Calculated properties

ErS (erbium monosulfide) [Fm-3m]; DFT (r2SCAN); atomic volume: 20.1 Å^3/atom [experiment: volume 20.15 Å³/atom (diffraction)]